Within r²SCAN+rVV10, Mo4Co2NiRu (space group No. 25) (remark: doubtful: it includes the strain energy of another functional's geometry) is found to have a ΔH_f of 0.14 eV/atom.
Within N12, Sc4BSb2 (space group No. 139) ((100) plane strained biaxially by -1%) is found to have a D(E) averaged from about 0.2 eV below to about 0.2 eV above E_F of 0.680 states/eV per atom, a strain-induced change in total energy of 2.991 meV/atom and an avg. in-plane stress (+ = tension) of -2.208 GPa.
Within r2SCAN, MgAu2SiSe4 (space group No. 121) (remark: without LO-TO splitting) is found to have an ω_max(Γ) of 391 cm-1.
Within LDA, MnPt6Zn (space group No. 123) is found to have a calculated band gap of 0.00 eV.
GeC (space group No. 115) (at the lattice parameters of SiC) was studied in MS-B86bl, where its calculated band gap equals 0.00 eV.
HfCo7 (space group No. 187) was studied in MACE-MPA-0 (machine-learned potential), where its volume equals 12.0 Å^3/atom.
Within WC, MoAl4 (space group No. 87) is found to have a D(E) averaged from about 0.2 eV below to about 0.2 eV above E_F of 0.512 states/eV per atom.
Within TPSS, NiPdSi (space group No. 129) is found to have a D(E) averaged from about 0.2 eV below to about 0.2 eV above E_F of 0.136 states/eV per atom.
Mn3Co4Ga (space group P4/mmm) was studied in MACE-MPA-0 (machine-learned potential), where its elastic constant C44 equals 142.4 GPa, its Poisson's ratio from the Hill-averaged bulk and shear moduli equals 0.264, its longitudinal acoustic velocity (polycrystalline average) equals 6.183 km s⁻¹, its polycrystalline transverse sound velocity equals 3.500 km s⁻¹ and its Debye temperature from elastic wave velocities equals 507.7 K.
Within evGW0@r²SCAN, HgMg4Se2Te3 (space group R3m) is found to have a calculated band gap of 1.86 eV.
Within mBJ, NiWO4 (space group No. 13) is found to have a calculated band gap of 2.86 eV. When NiWO4 (P2/c) is measured, the optical gap is 3.0 eV (from a Tauc plot that assumes an indirect gap, at room temperature, by optical absorption, on a platelet of compacted powder).
C5H5Cl3Ti (space group No. 11) (1 GPa) was studied in LDA, where its calculated band gap equals 2.42 eV.
Within HISS, Zr2B3 (space group No. 63) (under uniaxial strain of +2% in the [001] direction, other dimensions fixed) is found to have a calculated band gap of 0.00 eV.
HgIn4P4Te (space group No. 160) was studied in r2SCAN, where its unit-cell parameter a equals 4.234 Å, its lattice constant c equals 52.94 Å, its crystal density equals 5.524 g cm⁻³ and its average nearest-neighbor distance equals 2.573 Å.
Within SCAN, PtP (space group No. 166) ((0001) plane strained biaxially by -3%) is found to have a D(E) averaged from about 0.2 eV below to about 0.2 eV above E_F of 0.504 states/eV per atom and a mean carrier speed at the Fermi energy of 6.028 10⁵ m/s.
TiP-type HfAs ((0001) plane strained biaxially by +1%) was studied in PBEsol, where its 589 nm reflectivity equals 49.10 %, its n at 589 nm equals 2.763, its extinction coefficient k at 589 nm equals 2.748, its n at 193 nm equals 1.909 and its extinction coefficient k at 193 nm equals 2.387.
Within PBEsol, tetragonal zircon BiVO4 (space group I41/amd) (-2.4% biaxial strain in the (001) plane) is found to have a harmonic mean of the directional hole effective masses of 0.672 m_e, a strain-induced change in total energy of 11.33 meV/atom and an avg. in-plane stress (+ = tension) of -5.250 GPa.
MgFeIrSn (space group No. 216) was studied in r2SCAN, where its volume equals 15.8 Å^3/atom.
Within PET-OMAD-S (machine-learned potential), ordered Ge0.8Sn0.2S0.2Te0.8 (space group No. 166) is found to have a compression modulus of 52 GPa.
Within SevenNet-0 (machine-learned potential), SrZn2F6 (space group C2/m) is found to have a volume of 15.4 Å^3/atom.
reidite (ZrSiO4) (8 GPa) was studied in r2SCAN, where its volume equals 9.6 Å^3/atom. In the lab, ZrSiO4 (I41/a) at ambient pressure shows a volume of 10.09 Å³/atom (diffraction).
Within HSE06, Ti3MoCo2Si3 (space group No. 38) is found to have a D(E) averaged from about 0.2 eV below to about 0.2 eV above E_F of 0.366 states/eV per atom.
Within CHGNet 0.3.0 (machine-learned potential), Pd2AlSn (space group P21/c) (-2.4% uniaxial strain along [001]) is found to have a volume of 18.0 Å^3/atom.
Within r²SCAN+rVV10, PbWSSe3 (space group No. 6) is found to have a crystal density of 7.386 g cm⁻³, an average nearest-neighbor distance of 2.504 Å, a unit-cell parameter a of 5.798 Å, a lattice parameter b of 3.577 Å, a lattice constant c of 7.168 Å and a lattice parameter β (conventional cell) of 93.44 deg.
YScFe2CGe2 (space group No. 8) was studied in PBEsol, where its D(E) averaged from about 0.2 eV below to about 0.2 eV above E_F equals 0.558 states/eV per atom.
Bi2Ge2O7 (space group Fd-3m) (+2.4% uniaxial strain along [001]) was studied in r²SCAN+D3(BJ), where its calculated smallest direct gap equals 3.244 eV.
Within r2SCAN, Sn2ZnBi2 (space group I4/mmm) is found to have a volume of 29.2 Å^3/atom.
Cu3NbSe4 (space group I-42m) was studied in PET-OMAD-S (machine-learned potential), where its ΔH_f equals -0.32 eV/atom.
ordered In0.6Al0.4Sb0.6As0.4 (space group No. 8) (1 GPa) was studied in HSE06, where its unit-cell parameter a equals 14.47 Å, its lattice parameter b equals 4.359 Å, its lattice constant c equals 10.63 Å, its crystal density equals 5.195 g cm⁻³, its average nearest-neighbor distance equals 2.572 Å and its smallest first-neighbour distance of arsenic equals 2.450 Å.
Within HSE06, Ta2Co3Al3 (space group No. 99) is found to have a calculated band gap of 0.00 eV.
TiGe2O6 (space group No. 162) (at the lattice parameters of ZrGe2O6) was studied in TASK (remark: doubtful), where its CBM effective mass equals 1.92 m_e.
Within HSE06, hexagonal Y2O3 (space group No. 164) (-2.4% uniaxial deformation along [1-100]) is found to have a volume of 13.4 Å^3/atom. When unstrained Y2O3 (Ia-3) is measured, the volume is 14.87 Å³/atom (diffraction).